First-principles data

We ran DFT-r2SCAN on a neutral vacant Ti site (site 4 of 4) in Ti4CuAl5 (P3m1, #156) (vs. pure elements, 40 atoms/cell) and found that its formation energy E_f is 2.57 eV. We ran rev-vdW-DF2 on a CsHgTlCl6(11-20) slab (P312, #149) (3.4 Å slab) and found that its electron affinity (EA) is 4.43 eV. When a Ca4FeO5(100) slab (I4/m, #87) (7.3 Å slab) is calculated with DFT-r2SCAN, the ionization potential (IP) is 1.59 eV. When a neutral Rb interstitial in Cs3RbBr4 (I4/mmm) (32-atom cell, from the pure elements) is calculated with DFT (LDA) (remark: doubtful: it includes the strain energy of another functional's geometry), the formation energy E_f is 1.04 eV. When a Ti6NO2(11-20) slab (P-31m, #162) (10.2 Å slab) is calculated with MGGAC, the average DOS within approximately ±0.2 eV of the Fermi level is 0.946 states/eV per atom. We ran DFT-PBEsol on Se at the As position in Cu3AsS4 (I-42m, #121) (1 of 4 replaced) and found that its average DOS within approximately ±0.4 eV of the Fermi level is 0.334 states/eV per atom. When WRh3Al2 (P4/mmm) is calculated with r2SCAN+SOC, the volume is 13.6 Å³/atom. When neutral antisite Pt on the In sublattice in Pt3In (P6_3/mmc, #194) (calculated in a cell of 24 atoms) is calculated with r2SCAN+SOC, the average DOS within approximately ±0.4 eV of the Fermi level is 0.852 states/eV per atom. We ran DFT-r2SCAN on RuNi3Si2 (Pmc21) and found that its density is 8.052 g cm⁻³, its average distance from each atom to its closest neighbor is 2.283 Å, its a-axis length is 3.600 Å, its b-axis lattice constant is 6.885 Å, its c is 5.546 Å and its Si–neighbour distance averaged over the 9 closest atoms is 2.378 Å. We ran DFT-PBEsol on an AuAl(100) slab (Pnma, #62) (9.3 Å slab) and found that its E_vac − E_F is 4.32 eV. We ran EAM (force field) on Fe3Pt2Ni5 (P2/m) and found that its volume is 11.5 Å³/atom. When the (110) surface of MgSn2Sb2 (Cmc21) (9.1 Å film) is calculated with DFT (LDA), the electron affinity (EA) is 4.27 eV. We ran DFT-HSE06 on Sb substituting for Cd in AgCuCdSiS4 (I-4) (1 in 4) (remark: doubtful: it includes the strain energy of another functional's geometry) and found that its energy of substitution is 2.73 eV. We ran DFT-PBEsol on Cu6Ru6Nb3Ir (P3m1, #156) and found that its formation enthalpy is -0.02 eV/atom. When wattersite CrHg5O6 is calculated with DFT-HSE06 (remark: doubtful: it includes the strain energy of another functional's geometry), the formation enthalpy is -0.68 eV/atom. When a Pd3Au2Al(010) slab (Cmmm, #65) (6.2 Å slab) is calculated with DFT-HSE06 (remark: doubtful: it includes the strain energy of another functional's geometry), the surface energy γ is 1.40 J m⁻². When the (100) surface of Pd8AgZn2 (C2/m) (6.5 Å film) is calculated with DFT (LDA), the E_vac − E_F is 4.86 eV. We ran BEEF-vdW on the neutral H interstitial in SrIrSi (P4/nmm, #129) (calculated in a cell of 24 atoms) and found that its average DOS within approximately ±0.4 eV of the Fermi level is 0.448 states/eV per atom. We ran DFT-HSE06 on a neutral vacant Al site in Pt8PdAl2 (P-1, #2) (calculated in a cell of 33 atoms) and found that its average DOS within approximately ±0.4 eV of the Fermi level is 0.537 states/eV per atom. When the (100) surface of LuAgTe2 (P-421m) (10.3 Å film) is calculated with r2SCAN+SOC, the ionization potential (IP) is 5.43 eV. We ran DFT-HSE06 on La3PdGe3 (Imm2, #44) (remark: doubtful: it includes the strain energy of another functional's geometry) and found that its formation enthalpy is -0.99 eV/atom. We ran DFT-HSE06 on the neutral N interstitial in IGZO (R3m, #160) (calculated in a cell of 28 atoms) and found that its calculated widest gap in the density of states around E_F is 1.582 eV, its calculated energy of the lowest unoccupied state relative to the highest occupied state is 1.582 eV, its M_tot per cell is 1 μB and its max. atomic spin moment m_s is 0.542 μB. Experimentally, undoped InGaZnO4 (R-3m) has a band gap of 3.27 eV (powder, optical gap). We ran DFT-r2SCAN on K3Pt2O4 (Cmcm, #63) and found that its a-axis length is 6.052 Å, its b-axis lattice constant is 9.231 Å and its c is 11.62 Å. In the lab, K3Pt2O4 (Cmcm) shows a = 6.15, b = 9.26, c = 11.51 Å (diffraction, on the paper's own axes). When a free-standing 2D crystal of PtTa2Se6 (C2/m, #12) (1 layer thick) is calculated with HSE06+D3(BJ), the calculated band-gap energy is 0.00 eV.